Crystal & Space group & System & Functional & Remark & ω$_{max}$(Γ) [1/cm] & expt. \\
\hline
TaVC & P3m1 & - & DFT-r2SCAN & without LO-TO splitting & 652 & - \\
hexagonal GaInO$_{3}$ & P6$_{3}$/mmc, no. 194 & +1.6% strain along [0001], no Poisson relaxation & DFT-PBEsol & without LO-TO splitting & 622 & - \\
Ga3AlP4 & R3m & - & DFT-PBEsol & without LO-TO splitting & 446 & - \\
cubic double perovskite Ba$_{2}$MgO$_{6}$W & - & 2.5 GPa & DFT-PBEsol & without LO-TO splitting & 820 & Ba2MgO6W (ordered perovskite, Fm-3m) at ambient pressure: highest zone-centre phonon = 817 cm⁻¹ (nu1 mode of WO6 octahedron, Raman) \\
NiAgCu2 & I4/mmm & - & MACE-MPA-0 (machine-learned potential) & without LO-TO splitting & 219 & - \\
Na$_{2}$Zn & I4/mcm, no. 140 & - & optB88-vdW & without LO-TO splitting & 276 & - \\
antifluorite Mg$_{2}$Sn & Fm$\bar{3}$m, no. 225 & -1% biaxial strain parallel to (001) & DFT-PBEsol & without LO-TO splitting & 224 & unstrained Mg2Sn (antifluorite, Fm-3m): highest zone-centre phonon = 221 cm⁻¹ (ceramic, 300 K, Raman spectroscopy) \\
LiGaSe2 & I-42d & - & DFT (LDA) & without LO-TO splitting & 364 & - \\
NbW3 & Pm-3m & - & DFT-PBEsol & without LO-TO splitting & 228 & - \\
AlBNP & P3m1 & - & DFT-PBEsol & without LO-TO splitting & 853 & - \\
B2 AlNi & Pm$\bar{3}$m, no. 221 & - & DFT-PBEsol & without LO-TO splitting & 303 & - \\
Heusler GeLiPd$_{2}$ & - & - & DFT-PBEsol & without LO-TO splitting & 405 & - \\
ordered GaP$_{0.25}$As$_{0.75}$ & P$\bar{4}$3m, no. 215 & - & DFT-PBEsol & without LO-TO splitting & 336 & - \\
NbP & P-6m2 & - & DFT-PBEsol & without LO-TO splitting & 370 & NbP (I41md): highest zone-centre phonon = 391 cm⁻¹ (single crystal, Raman at room temperature) \\
Heusler HfNi2Al & Fm-3m & - & DFT-PBEsol & without LO-TO splitting & 287 & - \\
BaCu$_{2}$S$_{2}$ & I4/mmm, no. 139 & - & DFT-PBEsol & without LO-TO splitting & 301 & - \\
antifluorite Na$_{2}$S & Fm$\bar{3}$m, no. 225 & 8 GPa & DFT-PBEsol & without LO-TO splitting & 288 & - \\
Hg$_{2}$Te$_{3}$Zn & I$\bar{4}$m2, no. 119 & - & PET-OMAD-S (machine-learned potential) & without LO-TO splitting & 172 & - \\
zincblende AlP & - & - & optB86b-vdW & without LO-TO splitting & 432 & zone-centre TO phonon = 54.5 meV (zincblende) \\
WC-type NNb & P$\bar{6}$m2, no. 187 & +1% biaxial strain parallel to (11$\bar{2}$0) & DFT-PBEsol & without LO-TO splitting & 522 & - \\
Ga$_{2}$InSb$_{3}$ & I$\bar{4}$m2, no. 119 & - & DFT-PBE & without LO-TO splitting & 203 & - \\
SrPd5 & P6/mmm & - & DFT-PBEsol & without LO-TO splitting & 252 & - \\
vacancy-ordered double perovskite Cl$_{6}$PtRb$_{2}$ & - & - & DFT-PBEsol & without LO-TO splitting & 340 & - \\
Cu$_{2}$TaTi & Pmmm, no. 47 & - & DFT-r2SCAN & without LO-TO splitting & 280 & - \\